DFT results

| Formula | Symmetry | Case | Method | Result | experiment |
|---|---|---|---|---|---|
| trigonal BaSi2 | P-3m1 | - | r2SCAN meta-GGA | shear modulus 42 GPa; tensile modulus 100 GPa | - |
| GaAlO3 | R-3, rhombohedral | - | evGW0 from r2SCAN | minimum vertical QP gap in eigenvalue-only self-consistent GW with fixed W (evGW0) 7.55 eV | GaAlO3 (alloy, R-3c): band gap = 6.45 eV (film, XPS energy-loss onset) |
| Ca2AlSbO6 | P2_1/c, monoclinic | - | r2SCAN+rVV10 | bulk modulus B 187 GPa | - |
| BaRuSi | P4/nmm, tetragonal | - | r2SCAN meta-GGA | density 4.95 g/cm3; decomposition energy (negative if stable) -26 meV atom⁻¹; cohesion energy 4.96 eV per atom; electronic density of states at the Fermi level N(EF) 0.49 per eV per atom | - |
| Li2CaMgAl2N4 | P-1 | - | an estimate of Ce³⁺'s light (PBEsol ΔSCF and a learned potential's force constants) | estimated Ce³⁺ Stokes shift 0.21 eV; est. emission FWHM per band (Ce³⁺ doublet, 300 K) 200 meV | - |
| La3BiO7 | Cmcm, orthorhombic | - | r2SCAN meta-GGA | bulk modulus B 135 GPa | - |
| SrBe2WN4 | P31c, trigonal | - | r2SCAN meta-GGA | density 5.40 g/cm3; cohesion energy 5.61 eV per atom | - |
| NaHf3N4 | P6_3/mmc, hexagonal | - | r2SCAN meta-GGA | enthalpy of formation -1.7 eV per atom | - |
| RbThS2 | R-3m, rhombohedral | - | r2SCAN meta-GGA | bulk modulus B 49 GPa | - |
| LiB26N26 | P-1, triclinic | - | r2SCAN+D4 | shear modulus 101 GPa; tensile modulus 244 GPa | - |
| Zn5I2O12 | Pn-3, cubic | (111) surface plane | r2SCAN meta-GGA | surface energy σ 0.9 J/m2 | - |
| FePd6Cu | Fm-3m, cubic | - | r2SCAN meta-GGA | site magnetic moment (max.) 3.55 Bohr magnetons; saturation magnetization 0.54 T; modulus of the electron spin polarization P(EF) 49 %; energetic preference for ferromagnetism over the lowest-lying alternative ordering 86 meV per magnetic atom | - |
| CoVO4 | C2/m, monoclinic | - | r2SCAN+U | bulk modulus B 182 GPa | - |
| CaMgSi | Pnma, orthorhombic | - | r2SCAN meta-GGA | mean atomic volume 23 Å^3/atom | volume = 22.68 Å³/atom (100 K, diffraction) |
| Ba2WO5 | Pnma, orthorhombic | H_i | derived from the study of a defect (r2SCAN, against HSE06's band edges), and from the study of self-trapping (r2SCAN, with the carrier's self-interaction removed) | energy cost of replacing a hole with a proton -1.19 eV | - |
| NbGaAlGe | I-4m2, tetragonal | - | r2SCAN meta-GGA | enthalpy of formation -0.2 eV per atom | - |
| Al3TaN4 | P6_3mc, hexagonal | - | r2SCAN meta-GGA | shear modulus 135 GPa; tensile modulus 341 GPa | - |
| LaIrC2 | P41 | ion: Cu, by: interstitial, directions: 1 | a learned potential (on structures that it relaxed and DFT didn't) | lowest barrier to long-range interstitial Cu migration from a machine-learned interatomic potential 1.27 eV | - |
| Zr2WOs3 | R-3m | - | r2SCAN meta-GGA | net magnetic moment μ 0.0 μB/atom | - |
| Ba16AcSn15O47F | P1, triclinic | - | B3LYP | decomposition energy (negative if stable) 41 meV atom⁻¹ | - |
| Ba2CuRuO6 | P6_3/mmc, hexagonal | - | r2SCANh | site magnetic moment (max.) 1.42 Bohr magnetons; saturation magnetization 0.00 T | - |
| LiBaAl3N4 | I41/a | - | r2SCAN meta-GGA | bulk modulus B 135 GPa | - |
| ordered KTa0.5Nb0.5O3 | Cm, monoclinic | - | HSE06 hybrid DFT | mean atomic volume 13 Å^3/atom | - |
| LiNi5Sn3 | P6_322, hexagonal | - | r2SCAN meta-GGA | shear modulus 51 GPa; tensile modulus 137 GPa | - |